Ga4P3Sb (I-42m) was studied in DFT (r2SCAN), where its lowest optical phonon at the zone centre (negative if imaginary) equals 88.68 cm⁻¹, its mean lattice thermal conductivity at 300 K equals 36.93 W/(m K), its lattice thermal conductivity across the c axis at 300 K equals 38.53 W/(m K), its lattice thermal conductivity along the c axis at 300 K equals 33.73 W/(m K) and its mean lattice thermal conductivity at 300 K with a single isotope of each element equals 39.15 W/(m K).

Ag₂CaSe₄ (#88) was studied in DFT (PBEsol), where its density of states within about 0.4 eV of the Fermi level equals 0.310 states/eV per atom, its shear modulus (Hill average) equals 8.83 GPa, its Young's modulus (Hill average) equals 24.79 GPa, its elastic constant C11 equals 52.81 GPa, its elastic constant C12 equals 28.22 GPa and its elastic constant C13 equals 54.72 GPa.

WHfK₂O₆ (#225) was studied in WC, where its calculated band gap equals 2.02 eV.

Within MACE-MPA-0 (machine-learned potential), SnRu₂Zr (#225) (+0.5% equibiaxial strain in (001)) is found to have an energy relative to the unstrained cell of 0.758 meV/atom and a mean in-plane stress, positive in tension of 1.452 GPa.

Within AFQMC, wurtzite BeO (#186) is found to have a cohesive energy of 6.196 eV/atom. In the lab, it shows a cohesive energy of 6.12 eV per atom (heats of formation).

Within HSE06+D3(BJ), VNO₂F₆ (#65) (under an applied pressure of 3 GPa) is found to have a calculated band gap of 5.18 eV.

VAlO₄ (#63) was studied in DFT (LDA) (remark: doubtful), where its electron effective mass equals 2.19 m_e.

Within PET-OMat-S+D3(BJ) (machine-learned potential), ordered Ga₀.₆In₀.₄As₀.₈Sb₀.₂ (#160) is found to have a formation energy of -0.15 eV/atom.

InLuF₄ (#15) was studied in DFT (PBEsol) (remark: without LO-TO splitting), where its highest zone-center phonon equals 544 cm-1.

Within vdW-DF2, Al₆Cu₂RhPt₃ (#107) (+2% equibiaxial strain in (001)) is found to have a volume of 15.5 Å³/atom.

Within DFT (PBEsol), GaIrTiMg (#216) (uniaxial strain ε = +2% along [111]) is found to have a calculated smallest direct gap of 1.114 eV.

Zr2VAl3 (R-3m) was studied in DFT (LDA), where its magnetic moment equals 0.00 μB/atom.

Within DFT (PBEsol), CuAu₂PS₄ (#82) (remark: without LO-TO splitting) is found to have a highest zone-center phonon of 432 cm-1.

Si (#12) (+3% equibiaxial strain in (001)) was studied in DFT (PBEsol), where its volume equals 21.6 Å³/atom. As measured, unstrained Si (Fd-3m) has a volume of 20.02 Å³/atom (diffraction).

Within hybrid DFT (HSE06), NbKRb₂O₄ (#121) is found to have a calculated band gap of 4.67 eV.

Ta5W (P-3m1) (at 4 GPa) was studied in DFT (r2SCAN) (remark: without LO-TO splitting), where its highest zone-center phonon equals 184 cm-1.

Ag₂BaSi₂ (#139) (+1% equibiaxial strain in (110)) was studied in DFT (r2SCAN), where its strain normal to the (110) plane equals -0.725 %.

Within DFT (LDA), Zr₄C₃N (#221) is found to have a density of states within about 0.2 eV of the Fermi level of 0.205 states/eV per atom.

CsCl-type FeSi (+2% equibiaxial strain in (110)) was studied in DFT (LDA) (remark: without LO-TO splitting), where its highest zone-center phonon equals 355 cm-1. As measured, unstrained FeSi (cubic, P213) has a highest zone-centre phonon of 466 cm⁻¹ (single crystal, 20 K, infrared reflectivity with Kramers-Kronig analysis).

TaZrSeTe₃ (#156) (ε_biax = +1% in the (0001) plane, all other strains zero) was studied in vdW-DF3-opt2, where its density of states within about 0.2 eV of the Fermi level equals 0.531 states/eV per atom, its energy relative to the unstrained cell equals 1.574 meV/atom and its mean in-plane stress, positive in tension equals 1.062 GPa.

Within PBEsol+DMFT, IrMo₃Zr₂ (#166) is found to have a calculated band gap of 0.00 eV.

ZnNb (#11) was studied in r²SCAN+rVV10, where its calculated band gap equals 0.00 eV.

CuNiSb₂ (#164) was studied in DFT (PBEsol), where its density of states within about 0.2 eV of the Fermi level equals 0.373 states/eV per atom, its mean Fermi velocity equals 7.417 10⁵ m/s, its shear modulus (Hill average) equals 44.17 GPa, its Young's modulus (Hill average) equals 116.7 GPa, its elastic constant C11 equals 166.6 GPa and its elastic constant C12 equals 94.60 GPa.

Heusler SnPd₂Hf (#225) (-0.8% equibiaxial strain in (001)) was studied in BEEF-vdW, where its density of states within about 0.2 eV of the Fermi level equals 0.410 states/eV per atom, its mean Fermi velocity equals 5.120 10⁵ m/s, its energy relative to the unstrained cell equals -0.327 meV/atom and its mean in-plane stress, positive in tension equals 0.225 GPa.

Within DFT (r2SCAN), BaSeO₄ (#141) is found to have a formation energy of -1.82 eV/atom. As measured, BaSeO4 (orthorhombic, Pnma) has a formation enthalpy of -1145 kJ/mol.

InZnMg₂ (#65) was studied in PET-OMat-S (machine-learned potential), where its bulk modulus equals 41 GPa.

MnFeCaP₂ (#119) was studied in TM, where its density of states within about 0.2 eV of the Fermi level equals 0.928 states/eV per atom.

Within DFT (r2SCAN), NiIrFeNb (#10) is found to have a magnetic moment of 0.46 μB/atom.

Al₂Ir₃Mn (#164) was studied in DFT (LDA), where its calculated band gap equals 0.00 eV.

Within r²SCAN+D3(BJ)-ATM, NbSbP₂O₁₀ (#99) is found to have a static dielectric constant of 11.2.

Within DFT (PBEsol), AlCd₂AgTe₄ (#121) (under an applied pressure of 1.5 GPa) (remark: doubtful) is found to have a static dielectric constant of 11.2.

Within DFT (r2SCAN), CaB₂C₂ (#140) is found to have a lattice constant a of 5.350 Å, a lattice constant c of 7.414 Å, a density of 2.683 g/cm³, a mean distance to the nearest neighbour of 1.769 Å and a mean distance from Ca to its 16 nearest neighbours of 2.757 Å. In the lab, it shows a = 5.373, c = 7.415 Å (X-ray powder diffraction).